Computed values

Task: estimate the PBEsol result for tetragonal BaInLiSb$_2$ (I$\bar{4}$m2).
Answer: elastic stiffness c44 12.12 GPa, Poisson's ratio (Hill) 0.305, polycrystalline longitudinal sound velocity 3.235 km/s, transverse sound velocity v$_t$ of the polycrystalline aggregate 1.715 km/s and Debye temperature (elastic) 185.5 K

Task: estimate the PET-MAD-S 1.6 (machine-learned potential) result for tetragonal Cu$_4$HfSc (P4/mmm).
Answer: elastic stiffness c44 46.29 GPa and Poisson's ratio (Hill) 0.346

Task: estimate the EAM (force field) result for tetragonal Ni$_3$Zr$_5$ (P4/mmm).
Answer: elastic stiffness c44 71.57 GPa, Poisson's ratio (Hill) 0.327, polycrystalline longitudinal sound velocity 4.893 km/s, transverse sound velocity v$_t$ of the polycrystalline aggregate 2.479 km/s and Debye temperature (elastic) 318.9 K

Q: What does SevenNet-l3i5 (machine-learned potential) give for rhombohedral CuOSc$_2$ (R3m) (remark: doubtful: it relaxed to a cell whose proportions differ from the given one's by over 8%)?
A: The elastic stiffness c44 is 58.68 GPa, the Poisson's ratio (Hill) is 0.373, the polycrystalline longitudinal sound velocity is 7.406 km/s, the transverse sound velocity v$_t$ of the polycrystalline aggregate is 3.337 km/s and the Debye temperature (elastic) is 447.0 K.

Task: estimate the PBEsol result for cubic Mg$_2$NiZn (Fm$\bar{3}$m).
Answer: elastic stiffness c44 70.19 GPa, Drude ħω_p (rms average over x, y and z) 7.124 eV, direction-averaged ρλ 8.606 10⁻¹⁶ Ω m² and Poisson's ratio (Hill) 0.304

Task: estimate the PET-OMat-S (machine-learned potential) result for Ir2NiAg2 (R-3m).
Answer: elastic stiffness c44 50.65 GPa, Poisson's ratio (Hill) 0.320, polycrystalline longitudinal sound velocity 4.367 km/s, transverse sound velocity v$_t$ of the polycrystalline aggregate 2.246 km/s and Debye temperature (elastic) 303.9 K

Task: estimate the MACE-MPA-0 (machine-learned potential) result for rhombohedral ordered MnGeS$_{0.5}$Te$_{1.5}$ (R3m) (remark: not the ground state).
Answer: elastic stiffness c44 19.51 GPa, Poisson's ratio (Hill) 0.321, polycrystalline longitudinal sound velocity 3.529 km/s, transverse sound velocity v$_t$ of the polycrystalline aggregate 1.813 km/s and Debye temperature (elastic) 210.1 K

Q: What does PET-MAD-S 1.6 (machine-learned potential) give for Li4NBr (R-3m)?
A: The elastic stiffness c44 is 26.34 GPa, the Poisson's ratio (Hill) is 0.196, the polycrystalline longitudinal sound velocity is 5.622 km/s, the transverse sound velocity v$_t$ of the polycrystalline aggregate is 3.458 km/s and the Debye temperature (elastic) is 474.3 K.

Task: estimate the PET-OMAD-S (machine-learned potential) result for BaSrAu2P2 (P-3m1).
Answer: elastic stiffness c44 33.30 GPa, Poisson's ratio (Hill) 0.250, polycrystalline longitudinal sound velocity 3.872 km/s, transverse sound velocity v$_t$ of the polycrystalline aggregate 2.235 km/s and Debye temperature (elastic) 257.4 K

Task: estimate the PET-MAD-S 1.6+D3(BJ) (machine-learned potential) result for tetragonal ordered Cd$_{0.5}$Zn$_{0.5}$SiP$_2$ (I$\bar{4}$).
Answer: elastic stiffness c44 60.60 GPa, Poisson's ratio (Hill) 0.267, polycrystalline longitudinal sound velocity 6.204 km/s, transverse sound velocity v$_t$ of the polycrystalline aggregate 3.498 km/s and Debye temperature (elastic) 428.3 K

Task: estimate the PBEsol result for cubic MgPtTiZn (F$\bar{4}$3m).
Answer: elastic stiffness c44 91.38 GPa, Drude ħω_p (rms average over x, y and z) 2.507 eV, direction-averaged ρλ 20.36 10⁻¹⁶ Ω m², Poisson's ratio (Hill) 0.325, polycrystalline longitudinal sound velocity 4.761 km/s and transverse sound velocity v$_t$ of the polycrystalline aggregate 2.423 km/s

Q: What does PET-OMat-S (machine-learned potential) give for KVF2Cl2 (P4/mmm)?
A: The elastic stiffness c44 is 11.61 GPa, the Poisson's ratio (Hill) is 0.288, the polycrystalline longitudinal sound velocity is 5.347 km/s, the transverse sound velocity v$_t$ of the polycrystalline aggregate is 2.917 km/s and the Debye temperature (elastic) is 347.8 K.

Q: What does PET-OMAD-S (machine-learned potential) give for tetragonal MgScZr$_2$ (I$\bar{4}$m2)?
A: The elastic stiffness c44 is 49.79 GPa, the Poisson's ratio (Hill) is 0.285, the polycrystalline longitudinal sound velocity is 5.096 km/s, the transverse sound velocity v$_t$ of the polycrystalline aggregate is 2.792 km/s and the Debye temperature (elastic) is 331.4 K.

Q: What does PET-MAD-S 1.6+D3(BJ) (machine-learned potential) give for trigonal HfI$_6$Ru (P$\bar{3}$1m)?
A: The elastic stiffness c44 is 10.47 GPa and the Poisson's ratio (Hill) is 0.195.

Q: What does PET-OMAD-S (machine-learned potential) give for InBiSe2 (R3m)?
A: The elastic stiffness c44 is 18.11 GPa, the Poisson's ratio (Hill) is 0.336, the polycrystalline longitudinal sound velocity is 2.762 km/s, the transverse sound velocity v$_t$ of the polycrystalline aggregate is 1.373 km/s and the Debye temperature (elastic) is 151.2 K.

Q: What does PBEsol give for rhombohedral B$_2$O$_6$SrY (R$\bar{3}$)?
A: The elastic stiffness c44 is 34.44 GPa, the Poisson's ratio (Hill) is 0.338, the polycrystalline longitudinal sound velocity is 5.975 km/s, the transverse sound velocity v$_t$ of the polycrystalline aggregate is 2.955 km/s and the Debye temperature (elastic) is 418.7 K.

Task: estimate the PET-OMat-S (machine-learned potential) result for Ag5Cu (P4/mmm).
Answer: elastic stiffness c44 40.14 GPa, Poisson's ratio (Hill) 0.393, polycrystalline longitudinal sound velocity 3.483 km/s, transverse sound velocity v$_t$ of the polycrystalline aggregate 1.465 km/s and Debye temperature (elastic) 192.6 K

Q: What does MACE-MPA-0 (machine-learned potential) give for tetragonal GaInS$_4$Zn (I$\bar{4}$)?
A: The elastic stiffness c44 is 30.13 GPa, the maximum zone-centre phonon frequency ω$_{max}$ of the modelled cell is 321.3 cm-1, the Poisson's ratio (Hill) is 0.268, the polycrystalline longitudinal sound velocity is 4.396 km/s, the transverse sound velocity v$_t$ of the polycrystalline aggregate is 2.476 km/s and the Debye temperature (elastic) is 287.0 K.

Task: estimate the PBEsol result for CuAu-ordered AgInSe$_2$.
Answer: elastic stiffness c44 20.11 GPa, Poisson's ratio (Hill) 0.380, polycrystalline longitudinal sound velocity 3.563 km/s, transverse sound velocity v$_t$ of the polycrystalline aggregate 1.570 km/s and Debye temperature (elastic) 175.3 K
Experimentally, AgInSe2 (chalcopyrite, I-42d) has a Debye temperature of 138 K (single crystal). Experimentally, AgInSe2 (tetragonal chalcopyrite, I-42d) has a longitudinal speed of sound of 3.296 km/s (ceramic, ultrasonic resonance interference) and a transverse speed of sound of 1.515 km/s (ceramic, ultrasonic resonance interference).

Q: What does PBEsol give for NiGaAs (F-43m)?
A: The elastic stiffness c44 is 37.29 GPa, the Drude ħω_p (rms average over x, y and z) is 5.288 eV, the direction-averaged ρλ is 12.73 10⁻¹⁶ Ω m², the Poisson's ratio (Hill) is 0.374, the polycrystalline longitudinal sound velocity is 4.754 km/s and the transverse sound velocity v$_t$ of the polycrystalline aggregate is 2.135 km/s.

Task: estimate the SevenNet-l3i5 (machine-learned potential) result for tetragonal Ta$_5$V (P4/mmm).
Answer: elastic stiffness c44 17.94 GPa, Poisson's ratio (Hill) 0.440, polycrystalline longitudinal sound velocity 3.800 km/s, transverse sound velocity v$_t$ of the polycrystalline aggregate 1.248 km/s and Debye temperature (elastic) 162.9 K

Q: What does SevenNet-0 (machine-learned potential) give for tetragonal CuNiRh (P4mm)?
A: The elastic stiffness c44 is 90.12 GPa, the Poisson's ratio (Hill) is 0.368, the polycrystalline longitudinal sound velocity is 4.979 km/s, the transverse sound velocity v$_t$ of the polycrystalline aggregate is 2.278 km/s and the Debye temperature (elastic) is 328.7 K.

Task: estimate the PET-OMat-S (machine-learned potential) result for hexagonal NbPtSi (P6$_3$mc).
Answer: elastic stiffness c44 61.07 GPa, Poisson's ratio (Hill) 0.369, polycrystalline longitudinal sound velocity 4.817 km/s, transverse sound velocity v$_t$ of the polycrystalline aggregate 2.196 km/s and Debye temperature (elastic) 292.8 K

Task: estimate the PBEsol result for cubic InNi$_2$Ta (Fm$\bar{3}$m).
Answer: elastic stiffness c44 98.32 GPa, Poisson's ratio (Hill) 0.360, polycrystalline longitudinal sound velocity 4.786 km/s, transverse sound velocity v$_t$ of the polycrystalline aggregate 2.241 km/s and Debye temperature (elastic) 310.3 K

Task: estimate the PBEsol result for cubic AgNiScSn (F$\bar{4}$3m).
Answer: elastic stiffness c44 58.99 GPa, Drude ħω_p (rms average over x, y and z) 3.767 eV, direction-averaged ρλ 16.59 10⁻¹⁶ Ω m² and Poisson's ratio (Hill) 0.391

Task: estimate the SOGGA result for cubic AsCoPd (F$\bar{4}$3m).
Answer: elastic stiffness c44 48.53 GPa and Poisson's ratio (Hill) 0.445

Task: estimate the PET-MAD-S 1.6 (machine-learned potential) result for tetragonal Al$_3$InLa (I4mm).
Answer: elastic stiffness c44 21.59 GPa, Poisson's ratio (Hill) 0.328, polycrystalline longitudinal sound velocity 4.753 km/s, transverse sound velocity v$_t$ of the polycrystalline aggregate 2.407 km/s and Debye temperature (elastic) 285.4 K

Task: estimate the MACE-MPA-0 (machine-learned potential) result for tetragonal Ag$_3$Al$_4$Ni (P4/mmm).
Answer: elastic stiffness c44 18.07 GPa, Poisson's ratio (Hill) 0.381, polycrystalline longitudinal sound velocity 4.267 km/s, transverse sound velocity v$_t$ of the polycrystalline aggregate 1.871 km/s and Debye temperature (elastic) 252.7 K

Q: What does PET-OMAD-S (machine-learned potential) give for tetragonal Ag$_2$SrTe$_2$ (I4/mmm)?
A: The elastic stiffness c44 is 14.06 GPa, the Poisson's ratio (Hill) is 0.329, the polycrystalline longitudinal sound velocity is 3.279 km/s, the transverse sound velocity v$_t$ of the polycrystalline aggregate is 1.655 km/s and the Debye temperature (elastic) is 185.2 K.

Q: What does PBEsol give for cubic CrMn$_2$Sn (F$\bar{4}$3m) (remark: doubtful)?
A: The elastic stiffness c44 is 101.7 GPa, the maximum spin magnetic moment on a single atom is 3.081 Bohr magnetons and the Poisson's ratio (Hill) is 0.357.

Task: estimate the PBEsol result for cubic Mn$_5$Sc (F$\bar{4}$3m) (remark: not the ground state).
Answer: elastic stiffness c44 60.93 GPa, maximum spin magnetic moment on a single atom 2.803 Bohr magnetons, Poisson's ratio (Hill) 0.378, polycrystalline longitudinal sound velocity 5.995 km/s, transverse sound velocity v$_t$ of the polycrystalline aggregate 2.653 km/s and Debye temperature (elastic) 386.6 K

Task: estimate the PBEsol result for Hg6S3Se2Te (R3m).
Answer: elastic stiffness c44 11.85 GPa, Poisson's ratio (Hill) 0.377, polycrystalline longitudinal sound velocity 3.014 km/s, transverse sound velocity v$_t$ of the polycrystalline aggregate 1.341 km/s and Debye temperature (elastic) 148.5 K